DFT results

- TiO2 (space group Pnma), -1.5% biaxial strain in the (001) plane: PET-OMat-S (machine-learned potential) V/N 16.9 Å^3/atom [experimental value: unstrained TiO2 (P42/mnm): volume = 10.38 Å³/atom (diffraction)]
- AgBSn (space group P63/mmc): DFT (PBEsol) V/N 17.5 Å^3/atom
- WMoGeSi3 (space group Cm), +2% isotropic strain within the (001) plane: DFT (PBEsol) V/N 14.1 Å^3/atom
- Sr2SnTiO6 (space group P4/mmm): PW91 V/N 13.2 Å^3/atom
- Cu2In3Sn (space group Amm2), under an applied pressure of 1.5 GPa: DFT (PBEsol) V/N 19.8 Å^3/atom
- ScAlN2 (space group P4/mmm): PET-OMAD-S (machine-learned potential) V/N 9.9 Å^3/atom
- BeHgZn6S8 (space group P3m1): DFT (PBEsol) V/N 19.3 Å^3/atom
- TiWGe (space group P-62m), under an applied pressure of 3 GPa: r2SCAN meta-GGA V/N 15.5 Å^3/atom